HSE06 run on MoSi (space group Pnma) finished: average volume per atom = 15 Å³ per atom
SevenNet-l3i5 (machine-learned potential) run on ordered Ba0.5Sr0.5AuP (space group I-4m2, #119), superlattice, 1/1 stacking finished: average volume per atom = 25 Å³ per atom
HSEsol run on Hf4ZnSn (space group P4/nmm), 2 + 2 superlattice finished: near-Fermi-level density of states (DOS, window half-width ≈ 0.4 eV) = 0.472 states/eV per atom
PBEsol run on D022 NbAl3 (space group I4/mmm) finished: ΔE_f = -0.4 eV/atom
PET-MAD-S 1.6 (machine-learned potential) run on calcium fluoride CaF2 (space group Fm-3m, #225) finished: average volume per atom = 14 Å³ per atom; vs experiment: volume = 13.59 Å³/atom (diffraction)
PBEsol run on nickel tin antimonide Ni6SnSb (space group P-3m1, #164), superlattice, 2/2 stacking finished: calculated VBM–CBM gap = 0.0 eV
PBEsol+SOC run on manganese cobalt germanide MnCoGe (space group P63/mmc, #194) finished: net magnetic moment μ = 1.0 μB per atom; vs experiment: net moment = 0.927 μB/atom
PBEsol run on ZrTiNi4 (space group Cmmm) finished: near-Fermi-level density of states (DOS, window half-width ≈ 0.4 eV) = 0.905 states/eV per atom
RPA@r2SCAN run on rubidium scandium selenide RbScSe2 (space group R3m, #160) finished: ΔE_f = -1.8 eV/atom
PET-MAD-S 1.6 (machine-learned potential) run on Au1 Ge1 Si1 Ti1 (space group P4/nmm, #129) finished: ΔE_f = -0.2 eV/atom
r2SCAN run on NbWGa intermetallic (space group I4mm, #107) finished: near-Fermi-level density of states (DOS, window half-width ≈ 0.4 eV) = 0.400 states/eV per atom
PBEsol run on TaMoCu3Ni3 intermetallic (space group P-6m2, #187), superlattice, 1/1 stacking finished: average volume per atom = 12 Å³ per atom
MACE-MPA-0 (machine-learned potential) run on Nb5V5Cr2 intermetallic (space group Pmmm, #47), superlattice, 1/1 stacking finished: modulus of rigidity (Hill average) = 41.44 GPa, VRH-averaged elastic modulus E = 115.8 GPa, polycrystalline Poisson's ratio ν (Hill average) = 0.397, longitudinal sound speed in the polycrystalline material = 5.693 km/s, aggregate shear-wave velocity V_S = 2.354 km/s, Debye temperature Θ_D from the average sound velocity = 319.9 K
SevenNet-0 (machine-learned potential) run on ordered Cs0.5K0.5NbN2 (space group F-43m, #216) finished: highest phonon frequency at q = 0 for the cell used in the calculation = 1048 cm-1
r2SCAN run on neodymium manganese germanide NdMnGe (space group P4/nmm, #129) (remark: not the ground state) finished: near-Fermi-level density of states (DOS, window half-width ≈ 0.4 eV) = 1.608 states/eV per atom, spin polarisation in the vicinity of the Fermi level = 53.85 %, largest on-site spin moment = 4.021 μB; vs experiment: ordered moment = 3.17 μB (for Mn, 2 K, neutron powder diffraction)
PET-OMat-S (machine-learned potential) run on strontium nickel gallium germanide Sr2Ni4GaGe (space group Pmm2, #25), superlattice, 1/1 stacking finished: ΔE_f = -0.4 eV/atom
mBEEF run on ordered PtIn1.5Ga0.5 (space group Pn-3m, #224) finished: calculated VBM–CBM gap = 0.0 eV
PBEsol run on CuPdSn (space group I4/mmm) finished: near-Fermi-level density of states (DOS, window half-width ≈ 0.4 eV) = 0.371 states/eV per atom, modulus of rigidity (Hill average) = 38.05 GPa, VRH-averaged elastic modulus E = 104.2 GPa, single-crystal elastic constant C11 = 162.8 GPa, single-crystal elastic constant C12 = 126.0 GPa, single-crystal elastic constant C13 = 111.3 GPa
PBEsol run on CsAlAsH (space group P3m1) finished: ΔE_f = -0.4 eV/atom
r2SCAN+rVV10 run on chromium germanide Cr3Ge (space group Pm-3n, #223) finished: average volume per atom = 12 Å³ per atom
LDA run on Hf1 S1 Se1, sheet, two monolayers in the same orientation, selenium above hafnium finished: interlayer binding energy of the bilayer = 0.153 J/m^2
MEAM (force field) run on Mn3Co intermetallic (space group Pmmn, #59) finished: bulk modulus B = 155 GPa
PBEsol+SOC run on BaSrFeRuO6 (space group F-43m), 1 + 1 superlattice (remark: not the ground state) finished: near-Fermi-level density of states (DOS, window half-width ≈ 0.4 eV) = 0.646 states/eV per atom, largest on-site spin moment = 3.728 μB, largest orbital moment magnitude on any atom = 0.057 μB
r2SCAN run on YLu intermetallic (space group P-3m1, #164), superlattice, 2/2 stacking finished: ΔE_f = 0.0 eV/atom
SCAN run on PdAuSn8 intermetallic (space group C222, #21), superlattice, 1/1 stacking finished: ΔE_f = -0.1 eV/atom
r2SCAN+D3(BJ) run on ordered InAl0.5Ga0.5Se3 (space group R3m, #160), superlattice, 1/1 stacking finished: average volume per atom = 25 Å³ per atom
PBEsol run on aluminum antimonide AlSb (space group P63/mmc, #194) finished: average volume per atom = 23 Å³ per atom; vs experiment: AlSb (F-43m): volume = 28.86 Å³/atom (diffraction)
HSE12 run on LaFI2, sheet, two layers, parallel, I over I finished: EA = 3.3 eV
SOGGA run on zeta-Nb4C3 (remark: doubtful: it includes the strain energy of another functional's geometry) finished: ΔE_f = -0.6 eV/atom
MS-B86bl run on LaAuCuGa2 intermetallic (space group P4/nmm, #129) finished: calculated VBM–CBM gap = 0.0 eV
AM05 run on CoCu3 intermetallic (space group I4/mmm, #139) finished: net magnetic moment μ = 0.4 μB per atom
TPSS run on In2 Ni1 Pd1 Pt2 Y2 (space group P3m1, #156), superlattice, 1/1 stacking finished: near-Fermi-level density of states (DOS, window half-width ≈ 0.4 eV) = 0.569 states/eV per atom